Simulation summary

Crystal, Symmetry, Case, Method, Remark, Result, lab value
MoReSe4, -, freestanding sheet, LDA, -, workfunction 4.56 eV, -
NaAlTe2, I4/mcm, "+4.5% uniaxial strain along [100], other dimensions held", PBEsol, doubtful, m_h* (harmonic average over directions) 0.727 m_e, -
PdNiSi, F-43m, -, LDA, -, volume per atom 13.8 Å³ per atom, -
vanadium (V), Im-3m, -, PBE, -, unit cell dimension a 2.996 Å; density ρ 6.288 g/cm^3; mean NN distance 2.595 Å; min. V–1NN distance 2.595 Å; distance from vanadium to the furthest atom in its first coordination sphere 2.595 Å, "a = 3.028 Å (bcc), density = 6100 kg/m³, or 6.1 g/cm³ (at STP)"
hP12-tungsten diboride, -, -0.8% biaxial strain in the (10-10) plane, PBEsol, -, calculated band gap E_g 0.00 eV, "unstrained WB2 (P63/mmc): band gap = 0 eV (metallic, no gap)"
Sn7Si5, Cm, -, r2SCAN+rVV10, -, electronic DOS in a window of about ±0.4 eV centered on the Fermi energy 0.062 states/eV per atom, -
VWCN, R3m, +1% uniaxial strain along [0001], PBEsol, -, volume per atom 9.7 Å³ per atom, -
GaAlP2, Pmc2_1, +1.2% uniaxial strain along [001], PBEsol, -, lowest optical phonon frequency at Γ (imaginary shown as negative) 74.93 cm⁻¹; average ε_∞ 9.446; isotropically averaged refractive index n(λ → ∞) 3.074, -
Na3Cl2I, P-3m1, -, PBE, -, m_h* (harmonic average over directions) 0.785 m_e; modulus of rigidity (Hill average) 11.71 GPa; Hill-averaged Young's modulus 29.53 GPa; elastic stiffness coefficient c11 35.71 GPa; elastic stiffness coefficient c12 13.19 GPa, -
InGaP2, P-4m2, on the lattice of InGaAs2, PBE, -, compression modulus 31 GPa, -
cupric oxide (CuO), P4_2/mmc, -1.5% biaxial strain in the (001) plane, PBEsol, -, electronic DOS in a window of about ±0.2 eV centered on the Fermi energy 0.558 states/eV per atom; average band velocity magnitude at E_F 2.999 10⁵ m/s, -
In3GaSe2S2, R3m, -1.5% biaxial strain in the (0001) plane, PET-OMat-S+D3(BJ) (machine-learned potential), -, volume per atom 26.0 Å³ per atom, -